Calculated properties

At the EAM (force field) level, Co3Ag4Cu5 in P3m1 shows an isotropic shear modulus μ (Hill approximation) of 35.21 GPa, an isotropic Young's modulus in the Voigt–Reuss–Hill (VRH) scheme of 96.59 GPa, a single-crystal elastic constant C11 of 169.6 GPa, a single-crystal elastic constant C12 of 110.0 GPa, a single-crystal elastic constant C13 of 88.91 GPa and a single-crystal elastic constant C33 of 214.6 GPa. At the PET-MAD-S 1.6 (machine-learned potential) level, ordered ZnSn0.75Si0.25P2 in C2 (-1.2% (001) biaxial strain) shows an atomic volume of 21 Å³ per atom. According to DFT-r2SCAN, Cr8Co in I4/mmm (-2.4% axial strain in the [100] direction) (remark: doubtful) has an elastic strain energy of 7.181 meV atom⁻¹ and a uniaxial stress σ (positive in tension) of -8.592 GPa. At the DFT-PBEsol level, PrPd2In in Fm-3m shows a ΔH_f of -0.7 eV per atom. In experiments on ZrFe2 (Fd-3m), the saturation moment per atom is 1.07 μB (C15, 4.2 K). According to r²SCAN+rVV10, C15 ZrFe2 in Fd-3m has a net spin moment of 1.1 μB/atom. According to DFT-r2SCAN, Ta3CaN in Cmcm has an atomic volume of 17 Å³ per atom. In experiments on Mg0.25Zn0.75O (alloy, P63mc), the band gap is 3.83 eV (film, optical absorption). According to DFT-r2SCAN, ordered Mg0.25Zn0.75O in Pmc21 has a calculated VBM–CBM gap of 1.8 eV. At the MACE-MPA-0 (machine-learned potential) level, MnAu5Sb in P4/mmm shows a B_0 of 87 GPa. According to AM05, MnCo2Tl3 in P4/mmm has an average DOS within approximately ±0.2 eV of the Fermi level of 0.968 states/eV per atom, a spin polarization near E_F of -35.40 % and a largest local spin magnetic moment μ_spin of 3.362 Bohr magnetons. At the DFT-HSE06 level, SrCaFeN2 in C2/m shows a unit-cell edge length a of 11.87 angstrom, a b-axis length of 4.946 angstrom, a cell parameter along the c axis of 7.693 angstrom, a ρ_calc of 3.880 g/cm3, an average nearest-neighbor distance of 2.129 angstrom and a β (conventional cell) of 126.7 deg. At the DFT (LDA) level, Sc2GaF9 in P-3m1 (-1.2% axial strain in the [0001] direction) shows a calculated VBM–CBM gap of 6.3 eV. According to mBJ, SrTiO3 in Imma has a median photon energy hν for optical transitions of 6.689 eV. According to revTPSS, Sc4In2GaN7 in I4mm (remark: doubtful: it includes the strain energy of another functional's geometry) has a ΔH_f of -1.1 eV per atom. At the DFT-PBEsol level, TaMo3Ru10Co2 in I4/mmm shows an atomic volume of 14 Å³ per atom. At the DFT-r2SCAN level, Y4RuNi3 in I4/mmm (-1.5% biaxial strain in the (001) plane) shows an average DOS within approximately ±0.4 eV of the Fermi level of 0.576 states/eV per atom, an elastic strain energy of 4.529 meV atom⁻¹ and an avg. in-plane stress (+ = tension) of -2.515 GPa. According to rev-vdW-DF2, NiAgBr6 in C2/m has a ΔH_f of -0.4 eV per atom.